Compound, Symmetry, Method, Remark, Energy of formation [eV per atom], experimental value
Lu₂TeH₄, R-3m, mBEEF, doubtful: the cell isn't fully relaxed, -0.8, -
ordered ScAsS₀.₅Te₂.₅, R3m, r2SCAN, doubtful: it includes the strain energy of another functional's geometry, -0.8, -
Ag3Pd, Pm-3m, vdW-DF3-opt1, -, -0.1, -
RbLuO₂, R-3m, MACE-MPA-0 (machine-learned potential), -, -2.6, -
TiIn₂ZnO₆, R3, LDA, -, -2.2, -
CuAsS, P-3m1, PBEsol, -, -0.1, "CuAsS (Pnma): formation enthalpy = -64.11 kJ/mol, or -0.2215 eV/atom (298 K, EMF with Cu+ solid electrolyte)"
FrCsBaSrF6, F-43m, PET-MAD-S 1.6 (machine-learned potential), -, -3.6, -
TiHfSi, I4/mmm, MS0, -, -0.6, -
ordered NaGaSe₁.₅Te₀.₅, C2, HSE06, -, -0.9, -
SnAlKO₄, I-4, PBEsol, -, -2.1, -
MgTl2SiSe4, I-42m, PBEsol, -, -0.6, -
Ti₃C₂Al, P6₃/mmc, PET-OMAD-S (machine-learned potential), -, -0.8, -